{"compound": "Fe2Pt3Rh4", "space_group": "C2/m, No. 12", "method": "HSE06", "remark": "not the ground state; doubtful", "average volume per atom [Å³ per atom]": 14.2}
{"compound": "CuIr", "space_group": "P4/nmm, No. 129", "method": "PBEsol", "average volume per atom [Å³ per atom]": 12.8}
{"compound": "PdPt4Ru", "space_group": "P4/mmm, No. 123", "method": "r2SCAN+D3(BJ)", "average volume per atom [Å³ per atom]": 14.7}
{"compound": "B-tantalum(V) oxide", "method": "PBEsol", "average volume per atom [Å³ per atom]": 12.0, "experiment": "Ta2O5 (Pmmm): volume 12.73 Å³/atom (diffraction)"}
{"compound": "CaGe2PdPt", "space_group": "I-4m2, No. 119", "method": "SevenNet-0 (machine-learned potential)", "average volume per atom [Å³ per atom]": 19.4}
{"compound": "CuGaMnS2Se", "space_group": "P1, No. 1", "method": "PBEsol", "remark": "not the ground state", "average volume per atom [Å³ per atom]": 20.0}
{"compound": "Hf2MoC2N", "space_group": "Imm2", "method": "MACE-MPA-0 (machine-learned potential)", "average volume per atom [Å³ per atom]": 11.7}
{"compound": "Cu3Sn", "space_group": "Pm-3m, No. 221", "method": "SevenNet-l3i5 (machine-learned potential)", "average volume per atom [Å³ per atom]": 14.5, "experiment": "Cu3Sn (Cmcm): volume 14.29 Å³/atom (293 K, diffraction)"}
{"compound": "LaN6Y5", "space_group": "C2/m, No. 12", "method": "r2SCAN+rVV10", "average volume per atom [Å³ per atom]": 15.2}
{"compound": "CoCu6Ni4Rh3", "space_group": "Pm, No. 6", "method": "PET-OMat-S (machine-learned potential)", "average volume per atom [Å³ per atom]": 12.1}
{"compound": "InTiO2", "space_group": "C2/m", "method": "PBEsol", "average volume per atom [Å³ per atom]": 14.3}
{"compound": "AgAlCo2Cu4", "space_group": "Pmm2, No. 25", "method": "MACE-MPA-0 (machine-learned potential)", "average volume per atom [Å³ per atom]": 12.6}
{"compound": "La4Sn3Y", "space_group": "I4/mcm, No. 140", "method": "r²SCAN", "average volume per atom [Å³ per atom]": 31.7}
{"compound": "ordered PbSnS0.5Se1.5", "space_group": "C2/m, No. 12", "method": "vdW-DF3-opt1", "average volume per atom [Å³ per atom]": 27.0}
{"compound": "FeGa6Zn2", "space_group": "P-62m, No. 189", "method": "r²SCAN", "average volume per atom [Å³ per atom]": 15.5}
{"compound": "Fr3KCl4", "space_group": "Cmmm", "method": "r²SCAN", "average volume per atom [Å³ per atom]": 42.0}